Computed values

Within r2SCAN meta-GGA, Sc6Mn3Ni7Ga2 [C2/m] is found to have a formation energy of -0.46 eV/atom.
Mn3SiSe5 [P21] was studied in r2SCAN+rVV10, where its formation energy equals -0.76 eV/atom.
Within r2SCAN meta-GGA, Fe2Mn6Nb3Zr [P3m1] is found to have a formation energy of -0.04 eV/atom.
Within r2SCAN+rVV10, As3Au3CuNb [C2/m] is found to have a formation energy of -0.17 eV/atom.
O4SSi [P1] was studied in r2SCAN+rVV10, where its formation energy equals -2.04 eV/atom.
Within r2SCAN meta-GGA, BeO [I41md] is found to have a formation energy of -2.62 eV/atom. Measurements on BeO (P63mc) find a formation enthalpy of -611 kJ/mol (298 K).
KY2NiO4 [C2/m] was studied in r2SCAN+U, where its formation energy equals -2.78 eV/atom.
Ge2In2Te5 [R-3m] was studied in r2SCAN+rVV10, where its formation energy equals -0.16 eV/atom.
Within r2SCAN meta-GGA, Y2NiIr [P21/m] is found to have a formation energy of -0.66 eV/atom.
Within r2SCAN+U, CuCoScF7 [P-1] is found to have a formation energy of -2.93 eV/atom.
Cu6O8Sr [Fm-3m] was studied in r2SCAN meta-GGA, where its formation energy equals -0.94 eV/atom.
yttrium monocarbide [I4/mmm] was studied in r2SCAN+rVV10, where its formation energy equals -0.18 eV/atom.
Within r2SCAN+U, calcium chromite [Pnma] is found to have a formation energy of -2.71 eV/atom. In experiments on CaCr2O4 (Pnma), the formation enthalpy is -1830 kJ/mol (298 K, thermochemical tables).
Al2CoSi [Pna2_1] was studied in r2SCAN meta-GGA, where its formation energy equals -0.29 eV/atom.
Mn2Au3Si [P21/m] was studied in r2SCAN meta-GGA, where its formation energy equals -0.21 eV/atom.
CBi2 [Fmmm] was studied in r2SCAN+rVV10, where its formation energy equals 0.78 eV/atom.
Al2O6RuV [P-1] was studied in r2SCAN+U, where its formation energy equals -2.51 eV/atom.
LiNbO3-type magnesium titanate was studied in r2SCAN meta-GGA, where its formation energy equals -3.22 eV/atom. As measured, MgTiO3 (R-3) has a formation enthalpy of -1576.2 kJ/mol.
AgGa4P3Se2 [C2] was studied in r2SCAN+rVV10, where its formation energy equals -0.47 eV/atom.
hcp manganese (spin polarisation off) was studied in r2SCAN meta-GGA, where its formation energy equals 0.54 eV/atom. Experimentally, Mn (β, P4332) has a formation enthalpy of 2 kJ/mol, or 0.021 eV/atom (298 K).
AlCrMnSi3 [Amm2] was studied in r2SCAN meta-GGA, where its formation energy equals -0.25 eV/atom.
CrGa2Hf6Mn3N2 [R-3m] was studied in r2SCAN meta-GGA, where its formation energy equals -0.79 eV/atom.
Within r2SCAN meta-GGA, Ba2NbO6Rh [Fm-3m] is found to have a formation energy of -2.67 eV/atom.
Within r2SCAN meta-GGA, Ga4Ir2Mn [R-3m] is found to have a formation energy of -0.50 eV/atom.
C3Cr2GaTi2 [P6_3/mmc] was studied in r2SCAN meta-GGA, where its formation energy equals -0.58 eV/atom.
C9Cr5NaSe8 [C2/m] was studied in DFT (PBEsol), where its formation energy equals -0.32 eV/atom.
Within DFT (PBEsol), CuMg4Mo6N12 [P312] is found to have a formation energy of -0.75 eV/atom.
brown phase BaCuNd2O5 was studied in r2SCAN meta-GGA, where its formation energy equals -2.86 eV/atom.
Within r2SCAN meta-GGA, L12 Ni3Pd [Pm-3m] is found to have a formation energy of 0.04 eV/atom.
OsSb2O7 [C2/c] was studied in r2SCAN+rVV10, where its formation energy equals -1.38 eV/atom.
OTl2Y [P4/nmm] was studied in r2SCAN meta-GGA, where its formation energy equals -1.68 eV/atom.
BaIr2O5 [R-3m] was studied in r2SCAN meta-GGA, where its formation energy equals -1.40 eV/atom.